Simulation summary

Within PBE+D3(BJ), FeOCl-type ZrNBr (in the unit cell of ZrNI) is found to have a static k value of 17.8. Within SevenNet-0 (machine-learned potential), layered LiNiO₂ in R3̄m ((0001) plane strained biaxially by +1.2%) is found to have an atomic volume of 8.9 A^3/atom. Within GGA-PBEsol, Au1 Y1 in Pm3̄m (in the unit cell of YCu) is found to have a density of states N(E) averaged over approximately EF ± 0.2 eV of 0.630 states/eV per atom, an average band velocity magnitude at EF of 6.296 10⁵ m/s, a directionally averaged bare plasma frequency of 6.000 eV and a direction-averaged ρλ of 9.659 10⁻¹⁶ Ω m². Within GGA-PBE, Si4 Ta1 W1 in C2/m (+1.5% uniaxial deformation along [100]) is found to have a longest Si bond length in the first coordination shell of 2.712 Å and a ⟨ε⊥⟩ of -0.275 %. Within r²SCAN, O8 Pb3 Ta2 in C2 is found to have a formation energy from the elements of -2.22 eV atom⁻¹. Within GGA-PBE, δ-TiH2 in Fm-3m (at 6 GPa) is found to have a density of states N(E) averaged over approximately EF ± 0.2 eV of 0.561 states/eV per atom and an average band velocity magnitude at EF of 1.947 10⁵ m/s. half-Heusler YNiBi in F4̄3m ((001) plane strained biaxially by +1.5%) was studied in LDA (VWN) (remark: doubtful: the gap is so narrow that the bands may be crossed or inverted), where its computed energy band gap equals 0.11 eV. Within PBE+U, MgMn7O8 in Cm is found to have a magnetic moment of 0.31 μB/atom. Experiment gives unstrained MoN (P63mc) a volume of 10.01 Å³/atom (diffraction). NiAs-type MoN (+3% uniaxial deformation along [112̄0]) was studied in MACE-MPA-0 (machine-learned potential), where its atomic volume equals 10.1 A^3/atom. InBNSb in P3m1 (+0.75% biaxial strain in the (11-20) plane) was studied in GGA-PBEsol, where its N(EF) equals 0.168 states/eV per atom, its strain energy per atom equals 1.232 meV/atom and its mean in-plane stress σ∥ (positive = tensile) equals 1.543 GPa. C4 Ta3 V1 in Pm3̄m was studied in GGA-PBEsol, where its bulk modulus B0 equals 335 GPa. Al2AsSb in Pmn21 (-4.5% uniaxial strain along [010], other dimensions held) was studied in GGA-PBEsol (remark: doubtful), where its average high-frequency dielectric constant equals 10.94 and its mean long-wavelength refractive index equals 3.307. ordered Sn₀.₅Si₀.₅O₂ in C222₁ was studied in LDA, where its conduction-band effective mass equals 0.48 m0. Within LDA, C1 Ge8 Si7 in Cm is found to have a formation energy from the elements of 0.13 eV atom⁻¹. Ge1 O4 Ti1 in F4̄3m was studied in GGA-PBE, where its G_VRH equals 21.36 GPa, its polycrystalline Young's modulus (Hill) equals 59.71 GPa, its elastic tensor component C11 equals 115.3 GPa, its elastic tensor component C12 equals 88.07 GPa and its elastic tensor component C44 equals 28.92 GPa. Br2 C1 O3 Pb2 in P4/mbm was studied in r²SCAN, where its conduction-band effective mass equals 0.53 m0. Within GGA-PBE, InCuSnBi in P3m1 is found to have a density of states N(E) averaged over approximately EF ± 0.2 eV of 0.509 states/eV per atom and an average band velocity magnitude at EF of 8.292 10⁵ m/s. Within PBE+U, Mn1 O12 Re2 Sr4 in R3m is found to have a magnetic moment of 0.26 μB/atom. In3SbS2Se4 in Cm was studied in PBE+D3(BJ), where its a-axis lattice constant equals 6.907 Å, its lattice constant b equals 3.919 Å, its lattice parameter c equals 18.56 Å, its mass density equals 5.596 g cm⁻³, its mean nearest-neighbour (NN) spacing equals 2.655 Å and its lattice parameter β (conventional cell) equals 90.42 °. When CoSi (P213) is measured, the highest zone-centre phonon is 423.4 cm⁻¹ (B20 cubic, single crystal, 40 K, inelastic neutron scattering). Within GGA-PBE, ε-CoSi (remark: without LO-TO splitting) is found to have a highest optical phonon frequency at Γ of 423 cm⁻¹. ordered Sc₀.₅Al₀.₅N in R3̄m was studied in GGA-PBE, where its mass density equals 4.148 g cm⁻³, its mean nearest-neighbour (NN) spacing equals 2.138 Å, its a-axis lattice constant equals 3.049 Å, its lattice parameter c equals 29.81 Å and its average distance from the Al site to its 6 nearest neighbors equals 2.103 Å. Within GGA-PBE, Al1 Ga2 N2 P1 in P3m1 ((0001) plane strained biaxially by +0.75%) is found to have a density of states N(E) averaged over approximately EF ± 0.4 eV of 0.062 states/eV per atom, a strain energy per atom of 1.240 meV/atom and a mean in-plane stress σ∥ (positive = tensile) of 1.876 GPa. Cd3Y2Al3 in P-6m2 was studied in PET-OMat-S (machine-learned potential) (remark: without LO-TO splitting), where its highest optical phonon frequency at Γ equals 261 cm⁻¹. Within PBE+D3(BJ), Ca4 I5 P1 in I4/mmm is found to have a harmonic average of the effective mass of holes over crystal directions of 0.778 m0.